DFT results

DFT-HSE06 gives LiMnPd2O4 (Cccm) a calculated VBM–CBM gap of 2.92 eV.

DFT-HSE06 gives Cu2InVS4 (P2) a calculated VBM–CBM gap of 2.01 eV.

r2SCAN+rVV10 predicts that (H3O)MgAlF6 (Ima2) has a calculated VBM–CBM gap of 7.78 eV.

r2SCAN+rVV10 gives B5PSe2S2 (P3m1) a calculated VBM–CBM gap of 1.18 eV.

DFT-HSE06 predicts that cubic GeTe has a calculated VBM–CBM gap of 0.43 eV. As measured, GeTe (R3m) has an optical gap of 0.8 eV (crystalline, approximate absorption edge, probably Burstein-shifted above the true gap).

DFT-r2SCAN gives Cr(SO4)F (I-4) a calculated VBM–CBM gap of 2.54 eV.

DFT-HSE06 gives Y3Au3Sb4 (I-43d) a calculated VBM–CBM gap of 0.97 eV.

DFT-HSE06 predicts that Si(CN)Cl3 (R3m) has a calculated VBM–CBM gap of 6.96 eV.

DFT-HSE06 predicts that CsC2N3 (R3) has a calculated VBM–CBM gap of 3.48 eV.

DFT-PBEsol gives CrMnAlC (P6_3mc) a calculated VBM–CBM gap of 0.00 eV.

DFT-HSE06 predicts that Hf3Ni4Sb4 (P-43m) has a calculated VBM–CBM gap of 0.80 eV.

DFT-HSE06 predicts that NbSeBr3 (P2/c) has a calculated VBM–CBM gap of 1.71 eV.

DFT-HSE06 predicts that K3Ac2Ta3O12 (R-3) has a calculated VBM–CBM gap of 4.48 eV.

an optimally tuned hybrid predicts that LiBeBO3 (P-1) has a calculated VBM–CBM gap of 10.26 eV.

r2SCAN+U gives Li3FeNbO5 (P-1) a calculated VBM–CBM gap of 1.96 eV.

r2SCAN+D4 predicts that HP2O2F3 (P-1) has a calculated VBM–CBM gap of 4.68 eV.

DFT-HSE06 gives cubic perovskite AgNiF3 (Pm-3m) a calculated VBM–CBM gap of 3.65 eV.

DFT-HSE06 gives half-Heusler YPdBi (F-43m) a calculated VBM–CBM gap of 0.31 eV. As measured, it has a band gap of 0.1 eV (4.6 K, scanning tunnelling spectroscopy).

DFT-HSE06 predicts that CaThF6 (P2_1/m) has a calculated VBM–CBM gap of 9.27 eV.

DFT-HSE06 predicts that MgSnN2 (Pna2_1) has a calculated VBM–CBM gap of 2.27 eV. In experiments on MgSnN2 (alloy, Fm-3m), the band gap is 2.3 eV.

DFT-HSE06 gives CsBaNpZrO6 (P4/nmm) a calculated VBM–CBM gap of 2.91 eV.

DFT-HSE06 predicts that KSbSe2 (C2/c) has a calculated VBM–CBM gap of 1.70 eV.

r2SCAN+rVV10 predicts that CsCaBiCl6 (P312) has a calculated VBM–CBM gap of 4.52 eV.

DFT-HSE06 gives hexagonal-diamond Ge (P6_3/mmc) a calculated VBM–CBM gap of 0.42 eV.

DFT-PBE predicts that Li3Mg2Sn (P6_3/mmc) has a calculated VBM–CBM gap of 0.00 eV.

DFT-HSE06 gives Ba2Sr(O2)3 (Immm) a calculated VBM–CBM gap of 3.90 eV.

DD-r2SCANH gives LiScS2 (R-3m) a calculated VBM–CBM gap of 2.86 eV.

an optimally tuned hybrid predicts that CaB4O7 (Pnma) has a calculated VBM–CBM gap of 10.31 eV.

DFT-HSE06 gives HgAu2SeS (Cm) a calculated VBM–CBM gap of 0.95 eV.

DFT-r2SCAN predicts that KRh2Ge2 (I4/mmm) has a calculated VBM–CBM gap of 0.00 eV.

r2SCAN+U gives Na3Ni2SbO6 (C2/m) a calculated VBM–CBM gap of 3.13 eV.

HSEsol predicts that Li2MgAs2 (P-421m) has a calculated VBM–CBM gap of 0.00 eV.